In the lab, unstrained TaRu (L1_0, P4/mmm) shows a density of 14.83 g/cm³. In the lab, unstrained TaRu (P4/mmm) shows a = 3.02, c = 3.37 Å (diffraction). We ran GGA-PBEsol on TaRu [P4/mmm] (-1% biaxial strain in the (110) plane) and found that its lattice constant a is 3.025 Å, its lattice constant c is 3.356 Å, its density is 15.26 g/cm³, its mean distance to the nearest neighbour is 2.699 Å, its shortest distance from Ru to its first shell of neighbours is 2.699 Å and its longest distance from Ru to its first shell of neighbours is 3.356 Å.

We ran GGA-PBEsol on Ag2 Ni1 Sn1 [#225] (3 GPa) and found that its lattice constant a is 6.340 Å, its density is 10.25 g/cm³, its mean distance to the nearest neighbour is 2.745 Å, its shortest distance from Ag to its first shell of neighbours is 2.745 Å, its longest distance from Ag to its first shell of neighbours is 2.745 Å and its change in volume is -2.351 %.

We ran PBE+D3(BJ) on ordered Mo0.5W0.5S2 [#187] ((0001) biaxial strain, ε = -1%) and found that its lattice constant a is 3.119 Å, its lattice constant c is 12.14 Å, its density is 6.622 g/cm³, its mean distance to the nearest neighbour is 2.397 Å, its shortest distance from W to its first shell of neighbours is 2.401 Å and its longest distance from W to its first shell of neighbours is 2.401 Å.

When ordered Na0.5Li0.5Cl0.5Br0.5 [#160] (1 GPa) is calculated with GGA-PBE, the lattice constant a is 3.900 Å, the lattice constant c is 19.33 Å, the density is 2.842 g/cm³, the mean distance to the nearest neighbour is 2.708 Å, the shortest distance from Na to its first shell of neighbours is 2.786 Å and the longest distance from Na to its first shell of neighbours is 2.919 Å.